CsC10 (Im-3): theory against experiment

Volume
- calculated, DFT (r2SCAN): 12.64 Å³/atom
- expt.: 12.42 Å³/atom (diffraction)

Density
- calculated, DFT (r2SCAN): 3.02 g/cm³
- expt.: 3.08 g/cm³ (bcc, powder, X-ray Rietveld refinement)